Ti4TaRe [P4/mmm] was studied in r2SCAN, where its G equals 42 GPa and its modulus of elasticity in tension equals 116 GPa. Measurements on Li3Bi (Fm-3m) find an ionisation energy of 3.6 eV (photoemissive threshold). The (111) surface of cubic Li3Bi [Fm-3m] was studied in r2SCAN, where its IP equals 3.03 eV. Measurements on ZnCr2O4 (Fd-3m) find a bulk modulus of 183.1 GPa (spinel). spinel zinc chromite was studied in HSE06, where its elastic modulus E at the HSE06 level equals 222 GPa, its HSE06 shear modulus G equals 84 GPa and its B equals 200.7 GPa. Li2MgSiSe4 [I-4] was studied in r2SCAN, where its calculated density equals 3.34 g/cm3, its energy above the convex hull of competing phases equals 1 meV atom⁻¹ and its energy of cohesion equals 3.59 eV atom⁻¹. Within r2SCAN, PtSi3P2 [P1] is found to have an atomic volume of 17.1 Å^3/atom. Within r²SCAN+rVV10, the (10-10) facet of GeI3 [R-3] is found to have a γ_surf of 0.12 J m-2. Within r2SCAN, Y6Co2Ga [Immm] is found to have a bulk modulus B_0 of 53 GPa. Ba3Sr4O7 [R-3m] was studied in r2SCAN, where its net magnetic moment μ equals 0.00 μB per atom. Nb4FeP [I422] was studied in r2SCAN, where its net magnetic moment μ equals 0.00 μB per atom. Within r2SCAN, the (111) facet of TiFePt2 [I4/mmm] is found to have a vacuum work function of 4.46 eV. Within r2SCAN, Ag2AsSe3 [P-1] is found to have a ΔH_f of -0.11 eV atom⁻¹. Ga2SiS [I-42d] was studied in r2SCAN, where its net magnetic moment μ equals 0.00 μB per atom. Within HSE06, K2Na4Be2O5 [P4_2/mnm] is found to have a computed smallest direct gap of 4.19 eV. OsAsTe [P2_1/c] was studied in HSE06, where its computed E_gap equals 0.97 eV. Na2Sb4O7 [C2/c] was studied in r2SCAN, where its net magnetic moment μ equals 0.00 μB per atom. C2H4O2SeS [Pc] was studied in G0W0@r²SCAN (with r²SCAN's spin-orbit coupling added), where its computed G0W0+SOC direct band gap equals 6.19 eV and its computed E_g,dir − E_g (G0W0+SOC) equals 0.25 eV. Ba2TiO4 [I4/mmm] was studied in r2SCAN, where its net magnetic moment μ equals 0.00 μB per atom. Nb5S8 [P312] was studied in r²SCAN+rVV10, where its calculated density equals 4.98 g/cm3, its energy above the convex hull of competing phases equals 12 meV atom⁻¹, its energy of cohesion equals 5.83 eV atom⁻¹ and its density of states at the Fermi energy equals 0.28 per eV per atom. CoAl3O6 [R3] was studied in r2SCAN, where its atomic volume equals 8.5 Å^3/atom. Hf2Mn3Ir [R-3m] was studied in r2SCAN, where its bulk modulus B_0 equals 139 GPa. Within r2SCAN, ZrTi2Ga4 [I4/mmm] is found to have an atomic volume of 16.5 Å^3/atom. In experiments on ZrFe2 (Fd-3m), the density is 7.7 g/cm³. Within r2SCAN, C14 ZrFe2 [P6_3/mmc] is found to have a calculated density of 7.49 g/cm3, an energy above the convex hull of competing phases of -78 meV atom⁻¹, an energy of cohesion of 5.20 eV atom⁻¹ and a density of states at the Fermi energy of 0.57 per eV per atom. Sr4SbAsO [I4mm] was studied in r²SCAN+rVV10, where its calculated density equals 4.62 g/cm3, its energy above the convex hull of competing phases equals -1 meV atom⁻¹ and its energy of cohesion equals 4.22 eV atom⁻¹. When Cu3VS4 (P-43m) is measured, the density is 3.86 g/cm³ (sulvanite). sulvanite Cu3VS4 [P-43m] was studied in r2SCAN, where its calculated density equals 3.95 g/cm3, its energy above the convex hull of competing phases equals -122 meV atom⁻¹ and its energy of cohesion equals 4.24 eV atom⁻¹. Within r2SCAN, Hf2NiP [P21/m] is found to have a G of 104 GPa and a modulus of elasticity in tension of 260 GPa. Cs3Mn3V4O16 [P-1] was studied in r²SCAN+DMFT at 600 K, where its relative DMFT spectral weight of the magnetic ions at the poorer gap edge (taken as 0 for no gap or a gap set by a wide band) equals 18 %. The (0001) facet of InSiS3 [P-31m] was studied in r2SCAN, where its γ_surf equals 0.03 J m-2. Within r²SCAN+U+rVV10, CrF5 (chromium pentafluoride) [Pbcm] is found to have an atomic volume of 12.9 Å^3/atom. Within r2SCAN, Zn3SeS2 [Cc] is found to have a ΔH_f of -0.93 eV atom⁻¹. MgZrO3 (magnesium zirconate) [R3c] was studied in r2SCAN, where its calculated density equals 4.73 g/cm3, its energy above the convex hull of competing phases equals 48 meV atom⁻¹ and its energy of cohesion equals 6.57 eV atom⁻¹. Within r2SCAN, half-Heusler ScNiBi [F-43m] is found to have a G of 61 GPa and a modulus of elasticity in tension of 152 GPa. Measurements on BaBr2 (Pnma) find a volume of 33.90 Å³/atom (diffraction). Within r²SCAN+rVV10, orthorhombic barium bromide is found to have an atomic volume of 33.6 Å^3/atom.